Task: estimate the PBEsol result for Zr2N2S (space group P6_3/mmc, #194) (+2.25% shear strain between [1-100] and [11-20]).
Answer: CBM effective mass 0.42 m₀

Q: What does PET-OMat-S (machine-learned potential) give for D022 TaGa3 (at 3 GPa)?
A: The volume is 15.7 Å^3/atom.
Experimentally, TaGa3 (I4/mmm) at ambient pressure has a volume of 16.05 Å³/atom (diffraction).

Q: What does Stillinger-Weber (force field) give for ordered ZnS0.75Se0.25 (space group P3m1, #156) (-1% biaxial strain in the (0001) plane)?
A: The strain energy is 1.624 meV/atom and the average in-plane stress (tensile positive) is -1.281 GPa.

Task: estimate the SevenNet-0 (machine-learned potential) result for Ag3AlO3 (space group R32).
Answer: softest optical mode frequency at q = 0 (negative if unstable) -98.09 1/cm

Q: What does RPBE+D3 give for CdHgZn2Se4 (space group P3m1, #156) (P3m1 order with 10% unlike pairs) (remark: doubtful: it includes the strain energy of another functional's geometry)?
A: The energy per atom referenced to the P3m1-ordered phase with 20% unlike pairs is 0.626 meV/atom.

Task: estimate the PBEsol result for Ir5PdGe2Si (space group Amm2).
Answer: D_calc 15.88 g/cm³, mean NN distance 2.429 Å, a 3.719 Å, cell length b 11.11 Å, lattice constant c 6.277 Å and mean first-shell distance ⟨R⟩ for the Ir site 2.656 Å

Q: What does PET-MAD-S 1.6 (machine-learned potential) give for HfZr4C2N3 (space group Cm, #8) (remark: without LO-TO splitting)?
A: The ω_max(Γ) is 581 1/cm.

Q: What does PBEsol give for NaLiH2 (space group P4/mmm)?
A: The a is 3.155 Å, the lattice constant c is 4.449 Å, the D_calc is 1.198 g/cm³, the mean NN distance is 2.224 Å, the shortest H–neighbor distance in the first coordination shell is 2.224 Å and the longest center-to-vertex distance in the H coordination polyhedron is 2.231 Å.